orthorhombic CaTi2O4(110) slab (#63); DFT-r2SCAN; specific surface energy: 1.4 J m-2
hexagonal Cu5Si(10-10) slab (#189); r²SCAN+rVV10; specific surface energy: 1.8 J m-2
triclinic Zn8Ti7SiN16 (#1); DFT-PBEsol; calculated energy gap: 2.4 eV
Sr2NiRh2 (Cmce); DFT-r2SCAN; bulk modulus B0: 69 GPa
monoclinic GaGeO3(11-1) slab (#15); DFT-r2SCAN; specific surface energy: 0.2 J m-2
Li5YS4 (Immm); DFT-r2SCAN; bulk modulus B0: 43 GPa
AcAg (Pm-3m), (211) surface; DFT-r2SCAN; work function Φ: 2.8 eV
trigonal Li2TeCl6 (#162); r²SCAN+rVV10; elongation of the crystal's equilibrium form: 1; flatness of the crystal's equilibrium form: 2.28; fraction of the Wulff shape covered by the predominant {hkl} family: 41 %; weighted surface energy of the Wulff shape: 0.17 J m-2; formation energy of a 5-nanometer particle: -1.347 eV atom⁻¹; sphericity of the equilibrium crystal shape: 0.85
monoclinic ZnZrNb2O8 (#15); DFT-r2SCAN; atomic volume: 11 A^3/atom
rock-salt CoO; r²SCAN+rVV10; atomic volume: 9 A^3/atom; vs experiment: volume 9.71 Å³/atom (diffraction)
Zr6As2O (C2/m), interstitial N; DFT-r2SCAN; binding energy of an extra nitrogen atom to the host lattice: 4.15 eV; partial atomic volume of a single added N atom: 0.3 Å³; N-induced change in net cell magnetic moment (one atom added): 0.00 Bohr magnetons
MgBe2Te3 (Cc); G₀W₀@r²SCAN (with r²SCAN's spin-orbit coupling added); calculated smallest direct gap from G0W0 with spin-orbit coupling: 3.65 eV; calculated difference between the direct and fundamental band gaps (G0W0+SOC): 0.55 eV
AgAu5 (Cm), (20-1) surface; DFT-r2SCAN; adsorption energy E_ads of H at the r2SCAN level: 0.01 eV; r2SCAN Ead(OOH): 4.131 eV; r2SCAN adsorption energy of H relative to that of OOH: -4.13 eV
orthorhombic Y3HgSe2 (#71); r²SCAN+rVV10, for its lowest face; surface formation energy per unit area: 0.90 J m-2; work function Φ: 3.44 eV
triclinic AgPb16Zr12Ti3O48 (#1); DFT-r2SCAN; rigidity modulus: 51 GPa; Young's modulus E: 131 GPa
monoclinic CuMgGaTe3 (#8); r²SCAN+rVV10; rigidity modulus: 20 GPa; Young's modulus E: 53 GPa
NiRhBe2 (Fm-3m), (210) surface, no spin; DFT-r2SCAN; specific surface energy: 2.8 J m-2
alpha-Bi2O3 (#14), Sn_Bi center; r²SCAN, against HSE06's band edges; EC − ED: 1.38 eV; EA − EV: 1.99 eV; depth of the defect's deepest level from the nearer band edge: 1.38 eV
hexagonal DyIrIn (#189); DFT-r2SCAN; calculated density: 12.32 g/cm³; energy above the convex hull of competing phases: -12 meV/atom; N(EF): 0.60 per eV per atom
orthorhombic Ru2Sn (#62); DFT-r2SCAN; calculated density: 11.33 g/cm³; energy above the convex hull of competing phases: 236 meV/atom; cohesive energy of the solid: 5.13 eV atom⁻¹; N(EF): 0.89 per eV per atom
cubic K2MgZnF6 (#225); DFT-r2SCAN; magnetization M: 0.0 μB/atom
rhombohedral ordered Hg0.2Zn0.8Se (#160); HSE06+D3; ΔHf: -0.7 eV atom⁻¹
trigonal Ba24Zr5WO36(210) slab (#147); DFT-r2SCAN; specific surface energy: 0.6 J m-2
orthorhombic Hg2CdS3 (#36); r²SCAN+rVV10; bulk modulus B0: 62 GPa
orthorhombic GdNiC2(111) slab (#38); DFT-r2SCAN (remark: on the GdNi side of (111), O next to Gd and Ni, H to C); DFT-r2SCAN energy of side-by-side H2O dissociation products: -2.11 eV
monoclinic Cu2ZnSiTeSe3 (#8); DFT-HSE06; calculated minimum direct band gap: 1.38 eV; calculated band gap including spin-orbit coupling: 1.30 eV
CuMnO2 (C2/m); r²SCAN+rVV10; calculated density: 5.53 g/cm³; energy above the convex hull of competing phases: 12 meV/atom; cohesive energy of the solid: 4.87 eV atom⁻¹; vs experiment: density 5.49 g/cm³ (crednerite, calculated from cell)
monoclinic Pd4AuIn (#12); r²SCAN+rVV10; atomic volume: 16 A^3/atom
orthorhombic Rb2AgVSe4 (#70); r²SCAN+rVV10; calculated density: 4.45 g/cm³; energy above the convex hull of competing phases: -27 meV/atom; cohesive energy of the solid: 3.58 eV atom⁻¹
tetragonal LaYMn4Si4 (#123); DFT-r2SCAN; ΔHf: -0.6 eV atom⁻¹
Sc5Si6 (Cmcm); DFT-r2SCAN; ΔHf: -0.8 eV atom⁻¹
tetragonal SrMoO4; DFT-r2SCAN; self-trapped electron level depth: 1.76 eV; electron self-trapping energy: 0.75 eV; depth of the small electron polaron state localised on molybdenum: 1.76 eV